Calculated properties

r2SCAN run on AlGa3N3As (space group Cm) finished: formation energy per atom = -0.47 eV atom⁻¹
SevenNet-l3i5 (machine-learned potential) run on tetragonal RuIrNiAl3 (space group P4mm, no. 99) finished: elastic modulus C44 = 57.47 GPa, Poisson's ratio (Hill) = 0.363, polycrystalline longitudinal elastic wave velocity vl = 5.543 km/s, speed of sound (shear waves, polycrystal) = 2.567 km/s, Debye temperature ΘD from the average sound velocity = 363.9 K
LAK run on Mg2Cd3Te5 (space group R3m) finished: theoretical VBM–CBM gap = 1.83 eV [lab value: Cd0.6Mg0.4Te (alloy, F-43m): band gap = 2.35 eV (film, 5 K)]
vdW-DF2 run on trigonal CsK2I3 (space group P-3m1, no. 164) finished: directionally averaged hole effective mass (harmonic mean) = 1.122 m_0, modulus of rigidity (Hill average) = 5.77 GPa, Young's modulus (Voigt–Reuss–Hill average) = 14.88 GPa, elastic modulus C11 = 18.68 GPa, elastic modulus C12 = 6.33 GPa
r2SCAN run on monoclinic SrCa4S5 (space group C2/m, no. 12) (remark: without LO-TO splitting) finished: top zone-centre optical mode = 282 1/cm
r2SCAN run on rhombohedral In3Ga2P2As3 (space group R3m, no. 160) finished: lowest ω_opt(Γ) (< 0 if imaginary) = 37.01 1/cm
r2SCAN run on orthorhombic indium(I) chloride (InCl) (space group Cmcm, no. 63), +1.5% biaxial strain in (001), no Poisson relaxation finished: lowest ω_opt(Γ) (< 0 if imaginary) = 19.28 1/cm, mean electronic dielectric constant ε∞ = 5.578, long-wavelength index of refraction (isotropic average) = 2.362
r2SCAN run on tetragonal MgHg3O4 (space group P-4m2, no. 115) finished: volume per atom = 16.1 Å³/atom
v2-sregTM run on tetragonal BaMgZn (space group P4/nmm, no. 129) (remark: doubtful: the average over energy may be far from the value at the Fermi level itself, and can even change the other way) finished: average DOS within approximately ±0.2 eV of the Fermi level = 0.798 states/eV per atom
PBEsol+D3(BJ) run on monoclinic Ca2Au3Ga (space group Cm, no. 8) (remark: doubtful: it includes the strain energy of another functional's geometry) finished: formation energy per atom = -0.69 eV atom⁻¹
r2SCAN run on orthorhombic Ge7Sn3 (space group Imm2, no. 44) finished: volume per atom = 26.4 Å³/atom
LDA run on tetragonal Sc3Ag2Zn (space group P4/mmm, no. 123) finished: average DOS within approximately ±0.2 eV of the Fermi level = 0.905 states/eV per atom
BEEF-vdW run on tetragonal LaPdZnGe2 (space group I-4m2, no. 119) finished: lowest ω_opt(Γ) (< 0 if imaginary) = 40.02 1/cm
r²SCAN+D3(BJ) run on orthorhombic SrZn (space group Cmcm, no. 63), lattice fixed to that of SrAl finished: average DOS within approximately ±0.2 eV of the Fermi level = 0.906 states/eV per atom, mean magnitude of the group velocity on the Fermi surface = 4.008 10⁵ m/s
PBEsol run on rhombohedral K2InTlI6 (space group R3, no. 146) finished: elastic modulus C13 = 11.27 GPa, elastic modulus C33 = 12.51 GPa, elastic modulus C44 = 6.42 GPa, Poisson's ratio (Hill) = 0.364, polycrystalline longitudinal elastic wave velocity vl = 2.056 km/s, speed of sound (shear waves, polycrystal) = 0.951 km/s
PBEsol run on rhombohedral In7NP3As3 (space group R3m, no. 160) finished: K0 = 65 GPa
r2SCAN run on delafossite copper indium oxide (space group R-3m, no. 166), +2.4% [0001]/[1-100] shear strain finished: lowest ω_opt(Γ) (< 0 if imaginary) = 126.8 1/cm
LDA run on rhombohedral SrIn2SnO6 (space group R-3, no. 148) finished: formation energy per atom = -2.19 eV atom⁻¹
r2SCAN run on L12 TiPd3 finished: lowest ω_opt(Γ) (< 0 if imaginary) = 138.1 1/cm, electron-phonon coupling parameter = 0.081, electron mean free path at room temperature = 39.00 nm
SevenNet-l3i5 (machine-learned potential) run on tetragonal Ca2OTe (space group I-42d, no. 122), lattice fixed to that of Cd2OTe (remark: without LO-TO splitting) finished: top zone-centre optical mode = 450 1/cm
HSE06 run on MnP-type nickel monosilicide, uniaxial strain ε = -1% along [001] finished: theoretical VBM–CBM gap = 0.00 eV [lab value: unstrained NiSi (Pnma): band gap = 0 eV (metallic, no gap)]
PET-OMat-S (machine-learned potential) run on cubic Cu7Ge (space group Fm-3m, no. 225) (remark: without LO-TO splitting) finished: top zone-centre optical mode = 235 1/cm
PET-OMAD-S (machine-learned potential) run on A15 Mo3Al (space group Pm-3n, no. 223) (remark: without LO-TO splitting) finished: top zone-centre optical mode = 351 1/cm
PET-MAD-S 1.6 (machine-learned potential) run on rhombohedral CdInAsS (space group R3m, no. 160) (remark: without LO-TO splitting) finished: top zone-centre optical mode = 267 1/cm